PBE0-1/3 gives HgZnSeTe [No. 24] (at 8 GPa) a calculated smallest direct gap of 2.335 eV.

r2SCAN+SOC predicts that TaNbSi [Fmmm] has a volume of 16 Å³ per atom.

DFT (r2SCAN) gives Na2YScSe3S [Pm] (remark: doubtful) a mean electron mass of 0.66 electron masses.

DFT-PBEsol predicts that In4GaAlN6 [P3m1] (remark: doubtful: the gap is so narrow that the bands may be inverted) has a hole mass (harmonic mean over directions) of 0.122 m_e.

r2SCANh gives Pt₂SSe [No. 115] (-1% [110] uniaxial strain) a calculated smallest direct gap of 1.222 eV.

LDA (VWN) predicts that MgAg₂Cu [No. 139] (under biaxial strain of +1.2% in the (110) plane) has a density of states within about 0.2 eV of the Fermi level of 0.298 states/eV per atom and a mean Fermi velocity of 12.06 10⁵ m/s.

PET-OMat-S (machine-learned potential) predicts that Ba₂ZnCuP₂ [No. 187] has an elastic constant C44 of 31.56 GPa, a Poisson's ratio (Hill average) of 0.256, a longitudinal speed of sound in a polycrystal of 4.246 km/s, a transverse speed of sound in a polycrystal of 2.430 km/s and an elastic Debye temperature of 276.7 K.

DFT (r2SCAN) gives BaAgI₃ [No. 12] a lattice constant a of 15.18 Å, a lattice constant b of 10.78 Å, a lattice constant c of 5.094 Å, a density of 4.988 g/cm³, a mean distance to the nearest neighbour of 2.970 Å and a β of the conventional cell of 90.10 °.

DFT (r2SCAN) gives Zn₇S₂Se₂Te₃ [No. 12] an energy of formation of -0.4 eV per atom.

hybrid DFT (HSE06) predicts that B₃P₂N [No. 156] has a calculated band gap of 1.3 eV.

r2SCAN+D3(BJ) gives AgAuCl₄ [No. 15] a volume of 24 Å³ per atom. When it is measured, the volume is 24.88 Å³/atom (diffraction).

MS1 predicts that Nb₃CrC₄ [No. 221] (under biaxial strain of +2% in the (001) plane) has a density of states within about 0.2 eV of the Fermi level of 0.293 states/eV per atom, a spin polarisation near the Fermi level of -6.92 %, a largest spin moment on one atom of 2.434 μB, an energy relative to the unstrained cell of 18.19 meV/atom and a mean in-plane stress, positive in tension of 13.08 GPa.